{"compound": "Sr3(BO3)As", "space_group": "P63/mmc", "method": "HSE", "computed lowest direct bandgap [eV]": 2.96}
{"compound": "In24WAs7Te24", "space_group": "Cm", "method": "HSE", "computed lowest direct bandgap [eV]": 0.56}
{"compound": "CaCuF4", "space_group": "I4/mcm", "method": "HSE", "computed lowest direct bandgap [eV]": 5.67}
{"compound": "SrTm2O4", "space_group": "Pnma", "method": "HSE", "remark": "4f levels left out", "computed lowest direct bandgap [eV]": 5.39}
{"compound": "SnIrSe", "space_group": "Pbca", "method": "HSE", "computed lowest direct bandgap [eV]": 1.24, "computed band gap with SOC [eV]": 1.20}
{"compound": "Zr3TeCl7", "space_group": "P3m1", "method": "HSE", "computed lowest direct bandgap [eV]": 1.29, "computed band gap with SOC [eV]": 1.15}
{"compound": "SnTa2O6", "space_group": "C2/c", "method": "HSE", "computed lowest direct bandgap [eV]": 3.14, "ρ [g/cc]": 8.18, "E_hull (compound itself excluded from the hull) [meV/atom]": -17}
{"compound": "beta-gallium oxide hydroxide", "space_group": "Pmn21", "method": "HSE", "computed lowest direct bandgap [eV]": 5.30, "experimental value": "GaO(OH) (Pnma): band gap 5.27 eV (film)"}
{"compound": "HfV2O6", "space_group": "C2/m", "method": "r2SCAN+U", "computed lowest direct bandgap [eV]": 1.46}
{"compound": "Sr4(CN2)N2", "space_group": "Pnma", "method": "HSE", "computed lowest direct bandgap [eV]": 2.27, "computed band gap with SOC [eV]": 2.14}
{"compound": "strontium metagermanate", "space_group": "Pm-3m", "method": "HSEsol", "computed lowest direct bandgap [eV]": 3.10, "ρ [g/cc]": 6.48, "E_hull (compound itself excluded from the hull) [meV/atom]": 58, "experimental value": "smallest direct gap 3.5 eV (cubic perovskite); SrGeO3 (triclinic, P-1): density 4.47 g/cm³ (direct density measurement)"}
{"compound": "M-fergusonite dysprosium orthotantalate", "method": "HSE", "remark": "4f levels left out", "computed lowest direct bandgap [eV]": 5.87}
{"compound": "SrBe2N2", "space_group": "I4/mcm", "method": "HSE", "computed lowest direct bandgap [eV]": 3.19}
{"compound": "RaSc2O4", "space_group": "Pnma", "method": "HSE", "computed lowest direct bandgap [eV]": 4.62, "computed band gap with SOC [eV]": 4.53}
{"compound": "SrNiZr7O16", "space_group": "P1", "method": "r2SCAN0", "computed lowest direct bandgap [eV]": 5.97, "ρ [g/cc]": 5.54, "E_hull (compound itself excluded from the hull) [meV/atom]": 80}
{"compound": "Al4SbAs3", "space_group": "P-43m", "method": "HSE", "computed lowest direct bandgap [eV]": 1.36, "computed band gap with SOC [eV]": 1.21}
{"compound": "Ag2HgGeTe2Se2", "space_group": "C2", "method": "HSE", "computed lowest direct bandgap [eV]": 0.56}
{"compound": "PbHf(BO3)2", "space_group": "R-3", "method": "r²SCAN", "computed lowest direct bandgap [eV]": 4.86}
{"compound": "Mg7Al22O40", "space_group": "Cm", "method": "HSE", "computed lowest direct bandgap [eV]": 5.60}
{"compound": "Mg3CdS4", "space_group": "P-43m", "method": "HSE", "computed lowest direct bandgap [eV]": 3.81, "computed band gap with SOC [eV]": 3.78}
{"compound": "La2MoO5", "space_group": "P4/m", "method": "r²SCAN", "computed lowest direct bandgap [eV]": 0.84}
{"compound": "WO(SO4)2", "space_group": "P21/c", "method": "HSE", "computed lowest direct bandgap [eV]": 3.72}
{"compound": "RaCaTi2O6", "space_group": "P4/mmm", "method": "HSE", "computed lowest direct bandgap [eV]": 3.48, "ρ [g/cc]": 6.22, "E_hull (compound itself excluded from the hull) [meV/atom]": 54}
{"compound": "HgGa2O4", "space_group": "Fd-3m", "method": "HSE", "computed lowest direct bandgap [eV]": 2.18, "computed band gap with SOC [eV]": 2.10}